Relaxed structures from a DFT study of Ge on Se's site in CdSe (P63mc)

They can include metastable forms and reference structures, such as a clean host or a free molecule. Learned potentials proposed many of the starting structures, and made any amorphous part.

A periodic cell (Cd24GeSe23, charge +2), relaxed in r2SCAN+rVV10:
48
Lattice="8.6326 0 -7.0431 -4.3163 7.476 -7.0431 4.3163 7.476 7.0431" pbc="T T T"
Ge 4.297 7.68 -12.468
Cd 5.931 8.941 -10.478
Cd 2.768 8.949 -10.426
Se 4.307 4.967 -7.884
Se 2.134 8.784 -7.874
Se 6.428 8.802 -7.904
Cd 6.392 6.312 -7.061
Cd 6.387 13.565 -7.102
Cd 2.215 6.304 -7.008
Cd 8.629 9.973 -7.017
Cd 4.344 2.529 -6.878
Cd 4.283 9.913 -6.891
Cd -0.001 10.045 -6.916
Se -2.253 6.313 -4.402
Se 2.219 6.328 -4.369
Se 6.375 6.321 -4.411
Se 8.624 9.863 -4.376
Se 6.593 13.788 -4.4
Se 4.666 2.441 -4.273
Se -0.281 9.911 -4.301
Se 4.239 10.072 -4.287
Cd 2.385 1.313 -3.523
Cd 4.306 4.931 -3.483
Cd 0.089 5.098 -3.524
Cd 2.009 8.821 -3.476
Cd 8.653 12.294 -3.457
Cd 0.039 12.394 -3.502
Cd 8.604 5.571 -3.391
Cd 6.385 8.797 -3.424
Cd 4.255 12.55 -3.443
Se 8.534 4.915 -0.883
Se -0.037 5.11 -0.87
Se 0.007 12.455 -0.862
Se 2.236 1.231 -0.846
Se 4.308 5.006 -0.845
Se 10.742 8.669 -0.837
Se 2.171 8.785 -0.837
Se 6.522 8.769 -0.787
Se 4.425 12.452 -0.832
Cd 0.008 2.544 -0.73
Cd 2.238 13.618 -0.068
Cd 2.182 6.29 -0.024
Cd 6.441 6.275 0.034
Cd 4.34 9.961 0.088
Se 2.233 6.236 2.63
Se 6.461 6.291 2.677
Se 4.423 10.028 2.764
Cd 2.223 8.734 3.516

A periodic cell (Cd24GeSe23, charge +4), relaxed in r2SCAN+rVV10:
48
Lattice="8.6326 0 -7.0431 -4.3163 7.476 -7.0431 4.3163 7.476 7.0431" pbc="T T T"
Ge 4.324 7.283 -13.045
Cd 4.387 4.911 -10.388
Cd 1.624 8.491 -10.344
Se 6.543 8.834 -7.879
Se 4.364 5.033 -7.825
Se 2.046 8.694 -7.837
Cd -1.722 6.163 -7.246
Cd 4.272 9.841 -7.101
Cd 4.283 2.538 -7.024
Cd 6.453 6.346 -6.997
Cd 2.224 6.237 -6.921
Cd 8.671 10.055 -6.876
Se -2.224 6.297 -4.52
Se 4.365 10.001 -4.488
Se 6.627 13.741 -4.481
Se 4.318 2.644 -4.388
Se 6.361 6.328 -4.392
Se 2.15 6.373 -4.322
Se 8.627 9.975 -4.276
Se 0.102 10.19 -4.28
Cd 4.333 12.414 -3.588
Cd 2.213 1.365 -3.476
Cd 0.059 5.058 -3.55
Cd 10.78 8.72 -3.483
Cd 4.265 5.093 -3.394
Cd 8.58 5.596 -3.39
Cd 6.423 8.788 -3.437
Cd 2.248 8.861 -3.45
Cd -1.578 8.527 -3.326
Se 4.591 12.307 -0.965
Se 8.333 4.847 -0.927
Se -0.031 5.167 -0.9
Se 2.193 1.255 -0.769
Cd -0.03 2.628 -0.783
Se 4.247 5.04 -0.79
Se 6.496 8.716 -0.813
Se 10.755 8.654 -0.781
Se 2.138 8.845 -0.816
Se 0.004 12.693 -0.596
Cd 10.372 6.091 -0.108
Cd 2.148 6.353 0.016
Cd 4.314 2.614 0.137
Cd 6.347 6.288 0.14
Cd 4.345 9.887 0.125
Se 2.218 6.242 2.675
Se 6.549 6.334 2.77
Se 4.303 10.02 2.779
Cd 4.384 5.181 3.712
